Rb2CdGeSe4 in C2 was studied in DFT-r2SCAN, where its volume per atom equals 32.8 Å³ per atom.
Co15AgSn4 in P4/mmm, no. 123 was studied in DFT-PBEsol, where its lowest Γ-point phonon frequency excluding acoustic modes (imaginary reported as negative) equals 52.92 cm^-1.
Within PBEsol+DMFT, CrTi2ZrN4 in R3m is found to have a largest local d moment surviving at long times in the paramagnet of 1.933 μ_B and a maximum instantaneous local moment of a d shell of 2.457 μ_B.
CsK5As2 in P3m1 (on the lattice of CsK5P2) was studied in DFT-r2SCAN, where its mean nearest-neighbour distance equals 3.358 Å and its average distance from the As site to its 11 nearest neighbors equals 3.568 Å.
tetragonal SrZrO3 in I4/mcm was studied in TASK, where its average electron effective mass equals 0.69 m0.
Sc3HfCo4 in Pmmm, no. 47 (spins ferromagnetic) was studied in GAM, where its DOS within ~0.4 eV of E_F equals 0.524 states/eV per atom, its electron spin polarization in an energy window around E_F equals 21.10 % and its largest atomic spin magnetic moment equals 0.769 μ_B.
Within GLLB-SC, Ga8Te3Se5 in P3m1, no. 156 (+4.5% biaxial strain in the (0001) plane) is found to have a calculated band-gap energy of 0.18 eV.
Ag2HfSe3 in C2/m, no. 12 was studied in DFT-HSE06, where its average distance from the Ag site to its 7 nearest neighbors equals 2.893 Å.
Within DFT-PBEsol, Ba6FeCoC8 in P-1 is found to have a volume per atom of 20.0 Å³ per atom.
Ni6CoSi7 in P4/mmm (-1.5% biaxial strain in the (100) plane) was studied in r2SCAN+rVV10, where its calculated band-gap energy equals 0.00 eV.
KAgC2N2 in R-3m, no. 166 was studied in PET-MAD-S 1.6 (machine-learned potential) (remark: without LO-TO splitting), where its highest-frequency Γ mode without LO–TO splitting equals 2130 cm^-1. In experiments on KAgC2N2 (P-31c), the highest zone-centre phonon is 2159 cm⁻¹ (single crystal, 295 K, Raman).
LuGeSi in Cmcm, no. 63 was studied in MACE-MPA-0 (machine-learned potential), where its polycrystalline shear modulus in the Voigt-Reuss-Hill approximation equals 54.83 GPa, its Hill-averaged Young's modulus equals 136.5 GPa, its Poisson's ratio (Voigt–Reuss–Hill average) equals 0.245, its longitudinal wave velocity of the polycrystalline aggregate equals 4.543 km/s, its shear sound speed (polycrystalline) equals 2.641 km/s and its Debye temperature (elastic) equals 324.6 K.
Within AK13, Pb5STe4 in R-3m (+1.5% biaxial strain in the (11-20) plane) is found to have a calculated band-gap energy of 1.50 eV.
Within MVS, Hf2NbMo3 in R-3m (-2% biaxial strain in the (0001) plane) is found to have a DOS within ~0.2 eV of E_F of 0.517 states/eV per atom.
CaAgSb in Pnma, no. 62 (+1.5% biaxial strain in the (001) plane, other dimensions held) was studied in ωB97X, where its calculated band-gap energy equals 4.32 eV.
BaRhBiO6 in P312, no. 149 was studied in AM05, where its total magnetic moment per atom equals 0.23 μB per atom.
MoRh in Pmma, no. 51 was studied in SOGGA, where its DOS within ~0.4 eV of E_F equals 0.672 states/eV per atom.
Ni6CuGe in P-6m2, no. 187 (+3% uniaxial strain along [1-100], other dimensions held) was studied in DFT-PBEsol, where its DOS within ~0.2 eV of E_F equals 1.272 states/eV per atom, its electron spin polarization in an energy window around E_F equals -45.84 %, its largest atomic spin magnetic moment equals 0.272 μ_B, its energy difference ΔE with respect to the unstrained lattice equals 8.795 meV per atom and its stress along the uniaxial loading direction (positive for tension) equals 8.426 GPa.
UCuP2 in I4/mmm, no. 139 (+4.5% biaxial strain in the (001) plane, other dimensions held) was studied in DFT-HSE06, where its DOS within ~0.2 eV of E_F equals 0.235 states/eV per atom, its electron spin polarization in an energy window around E_F equals 28.27 %, its largest atomic spin magnetic moment equals 1.955 μ_B, its energy difference ΔE with respect to the unstrained lattice equals 50.24 meV per atom and its mean in-plane normal stress in the tension-positive convention equals 9.738 GPa.
Within rVV10, CS2 in P4_2/mnm, no. 136 (at 4 GPa) (remark: doubtful) is found to have an orientationally averaged effective hole mass (harmonic average) of 0.638 m0.
Within HSE06+D3, C3H9ClSi in P2_1/m, no. 11 (at 8 GPa) is found to have a longest H–neighbour distance in the first coordination sphere of 1.084 Å and a ΔV/V of -29.86 %.
Within SevenNet-0 (machine-learned potential), HgIrF6 in R-3 is found to have an E_form of -1.44 eV/atom.
Within HISS, ZrPdSi in Pnma, no. 62 (at 6 GPa) is found to have a volume per atom of 15.7 Å³ per atom.
Within MACE-MPA-0 (machine-learned potential), BeCu4S5 in R3m (-1% biaxial strain in the (11-20) plane) is found to have an energy difference ΔE with respect to the unstrained lattice of 1.347 meV per atom and a mean in-plane normal stress in the tension-positive convention of -1.253 GPa.
LuCr4Cu3O12 in Im-3, no. 204 was studied in SevenNet-0 (machine-learned potential), where its lowest Γ-point phonon frequency excluding acoustic modes (imaginary reported as negative) equals 32.09 cm^-1.
Within HSEsol, InGaSe2 in P3m1, no. 156 is found to have an average electron effective mass of 0.13 m0.
Within DFT (LDA), Al4BN4P in R3m (at 1 GPa) is found to have a calculated band-gap energy of 0.00 eV.
Within DFT-r2SCAN, MgRuCo2C in P4/mmm, no. 123 (-1.5% biaxial strain in the (001) plane) (remark: doubtful) is found to have an energy difference ΔE with respect to the unstrained lattice of 7.071 meV per atom and a mean in-plane normal stress in the tension-positive convention of -6.757 GPa.
A 2D sheet of HfSSe was studied in LDA+SOC, where its E_vac − E_CBM equals 5.24 eV.
Within BEEF-vdW, KNaPuCl6 in Cm (+1% biaxial strain in the (001) plane) is found to have a largest atomic spin magnetic moment of 4.329 μ_B.
TiCoPtAl in F-43m, no. 216 (+2.4% uniaxial strain along [001], other dimensions held) was studied in DFT-PBEsol (remark: doubtful), where its energy difference ΔE with respect to the unstrained lattice equals 3.791 meV per atom.
Within DFT-PBEsol, Ba3SrFe2S9 in P3m1, no. 156 (remark: not the ground state) is found to have a DOS within ~0.4 eV of E_F of 0.826 states/eV per atom and a largest atomic spin magnetic moment of 2.015 μ_B.